DFT results

| Crystal | Space group | System | Theory | Remark | Result | expt. |
|---|---|---|---|---|---|---|
| cubic antiperovskite Ba3SnO | - | - | r2SCAN | - | calculated energy gap 0.00 eV | - |
| YGaAl | P-6m2, #187 | - | LDA | - | average volume per atom 19.4 Å³/atom | - |
| Si4CH3Br | P3 | - | HSE06+D3 | - | net magnetic moment μ 0.00 μB/atom | - |
| Na2TiAs2 | Ibam, #72 | - | r2SCAN | - | high-frequency dielectric constant 9.04 | - |
| RbSnF3 | R3c | - | r2SCAN | - | high-frequency dielectric constant 2.47; frequency of the softest optical mode at the Brillouin-zone center 63 cm⁻¹; highest Γ-point phonon frequency including LO–TO splitting 481 cm⁻¹; mean wavenumber of the polar vibrational modes 131 cm⁻¹ | - |
| YPt2In | Fm-3m, #225 | - | r2SCAN | - | E_f -0.99 eV atom⁻¹ | - |
| Li2HgPd2O4 | C2/m, #12 | - | r2SCAN | - | D_calc 7.11 g/cm^3; signed distance to the hull of all other phases (positive above) 91 meV/atom; atomization energy per atom 3.59 eV atom⁻¹ | - |
| TiSiS | I4/mmm, #139 | - | anisotropic Eliashberg theory in PBEsol | - | critical temperature within the anisotropic Migdal–Eliashberg formalism 0.0 K | - |
| LiCrSn2Se6 | P-31m, #162 | - | r2SCAN+rVV10 | - | largest atom-resolved magnetic moment 2.88 μ_B; magnetic polarization J 0.00 T; energy gain of the FM state over the most stable alternative spin configuration -34 meV per magnetic atom | - |
| NaInH4 | Cmcm, #63 | - | r2SCAN+rVV10 | - | D_calc 2.71 g/cm^3; signed distance to the hull of all other phases (positive above) 78 meV/atom; atomization energy per atom 2.22 eV atom⁻¹ | - |
| Cs2TiO3 | Cmce, #64 | - | HSE06 | - | calculated energy gap 5.64 eV | - |
| ZnGeN2 | Pna21, #33 | temperature: 300 | PET-MAD, anharmonic (SCPH), on a structure that the potential relaxed and DFT didn't | - | lowest static phonon frequency in the supercell at room temperature (SCPH, machine-learned potential) 95 cm⁻¹; lowest static phonon frequency among unit-cell-doubling modes at room temperature from SCPH using a machine-learning interatomic potential 95 cm⁻¹; degree of anharmonicity at room temperature with zero-point vibrations included (SCPH, ML potential) 0.19; F_vib(300 K, SCPH, MLIP) 54.1 meV/atom; minimum T with no imaginary phonon modes (SCPH + MLIP) 0.0 K; degree of anharmonicity σ at room temperature from SCPH with a machine-learning interatomic potential, neglecting zero-point vibrations 0.16 | - |
| LuAsO4 | I41/a | - | r2SCAN | - | calculated energy gap 4.61 eV | - |
| Li6BaAu | R-3m, #166 | - | r2SCAN | - | E_f -0.16 eV atom⁻¹ | - |
| KZnP | P63/mmc | - | DD-RSH-CAM with spin-orbit coupling | - | calculated DD-RSH-CAM Eg(min. direct) − Eg(fundamental) 0.00 eV | - |
| Sr3TeO4Br2 | Amm2 | - | DD-r2SCANH with spin-orbit coupling | - | calculated energy gap 5.88 eV | - |
| Ag2Hg | Immm, #71 | - | PBEsol | - | logarithmic average phonon frequency ω_log 8.5 meV; product λ⟨ω²⟩ of EPC constant and mean square phonon frequency 28 meV² | - |
| tetradymite-type Hf2PTe2 | R-3m, #166 | - | optB86b-vdW | - | net magnetic moment μ 0.00 μB/atom | - |
| Nb2RuB2 | P4/mbm | - | r2SCAN | - | D_calc 8.64 g/cm^3; signed distance to the hull of all other phases (positive above) 44 meV/atom; atomization energy per atom 6.99 eV atom⁻¹; electronic DOS g(EF) 0.48 per eV per atom | - |
| OsOBr2 | Immm | - | optB86b-vdW | - | average volume per atom 20.9 Å³/atom | - |
| Cs2KBi | F-43m | - | r2SCAN | - | E_f -0.51 eV atom⁻¹ | - |
| Tl2BaTe2O8 | R-3m, #166 | - | PBE | - | calculated minimum vertical gap between the valence and conduction bands 2.43 eV | - |
| perovskite InCrO3 | - | - | r2SCAN+U | - | net magnetic moment μ 0.00 μB/atom | - |
| α-SnSe | Pnma | - | r2SCAN | - | high-frequency dielectric constant ε∞ (r2SCAN) 18.97 | electronic permittivity 16 (single crystal, along c, 295 K, far-infrared reflectance) |
| Na2NiSe2 | Cmc21, #36 | - | r2SCAN, of the electrons alone, at long wavelengths | - | index of refraction 2.688 | - |
| ScRhPdPb | F-43m, #216 | - | PBEsol | - | net magnetic moment μ 0.00 μB/atom | - |
| Co3PtN | Pm-3m, #221 | - | r2SCAN | - | largest atom-resolved magnetic moment 1.70 μ_B; magnetic polarization J 1.20 T; absolute value of the spin polarization at EF 84 %; energy gain of the FM state over the most stable alternative spin configuration 81 meV per magnetic atom | - |
| BaMoOsP2 | I-4m2, #119 | - | r2SCAN | - | E_f -0.73 eV atom⁻¹ | - |
| Na2CdPb | F-43m | - | r2SCAN | - | energy width of the hyperbolic regime 0.00 eV; CIELAB chroma 8; CIE 1976 lightness (L*) 86; CIELAB a* -8; colour coordinate b* 2; lowest plasma energy Ep over electric-field directions 2.51 eV | - |
| Nb6AlTe | F4132, #210 | - | r2SCAN | - | average volume per atom 17.9 Å³/atom | - |
| NaCaSb | Pnma | - | r2SCAN+rVV10 | without LO-TO splitting | highest-frequency Γ mode without LO–TO splitting 219 cm⁻¹ | - |
| NaTlO | P3m1 | - | r2SCAN | - | average volume per atom 18.6 Å³/atom | - |